Computed values

compound; space group; experiment; theory; result
antifluorite potassium oxide; Fm-3m, No. 225; a = 6.449 Å (antifluorite); rVV10; length of lattice vector a 6.400 Å
akermanite dicalcium magnesium disilicate; -; a = 7.833, c = 5.007 Å (293 K, Guinier-Lenné powder XRD); LDA; "length of lattice vector a 7.720 Å; lattice parameter c 4.902 Å"